First-principles data

compound & space group & case & theory & calculated band-gap energy [eV] & measured \\
\hline
pyrochlore La2Ti2O7 & Fd-3m & - & GGA-PBEsol & 2.88 & La2Ti2O7 (monoclinic perovskite, P21): band gap 3.8 eV \\
rock salt lithium bromide & Fm-3m, No. 225 & - & PBE0@PBE & 7.07 & band gap 7.9 eV \\
ordered In₀.₅Al₀.₅N & P-4m2, No. 115 & - & HSE06@PBE & 2.07 & In0.5Al0.5N (alloy, wurtzite, P63mc): optical gap 2.56 eV (film, sputtered on sapphire, degenerate n-type 10^20-10^21 cm-3, Burstein-Moss shifted) \\
ordered HgS₀.₂₅Se₀.₂₅Te₀.₅ & P-42m, No. 111 & - & HSE & 0.00 & - \\
GeHfRh & P-62m, No. 189 & under biaxial strain of -3% in the (10-10) plane & r²SCAN & 0.00 & - \\
lanthanum orthotellurate (La₂TeO₆) & R-3, No. 148 & - & LAK & 4.58 & La2TeO6 (P212121): band gap 4.3 eV (powder, diffuse reflectance) \\
In2GaAl4P7 & Imm2 & -1% biaxial strain in the (001) plane & GGA-PBE & 1.31 & - \\
ordered Cd₀.₆₂₅Zn₀.₃₇₅S₀.₈₇₅Se₀.₁₂₅ & P3m1, No. 156 & - & r²SCAN & 1.10 & - \\
soda ash (Na₂CO₃) & C2/m, No. 12 & uniaxial [001] strain of +3%, laterally clamped & HSE06@PBE & 5.73 & - \\
Ag5FI4 & I4/mmm & - & LAK & 0.78 & - \\
wurtzite aluminium arsenide & P6₃mc, No. 186 & ε_biax = +3% in the (0001) plane, all other strains zero & rev-vdW-DF2 & 1.27 & unstrained AlAs (F-43m): band gap 2.16 eV (approximate) \\
Ag₂CeGa₂ & I4/mmm, No. 139 & using the CeIr₂Ga₂ cell parameters & DFT-LDA & 0.00 & - \\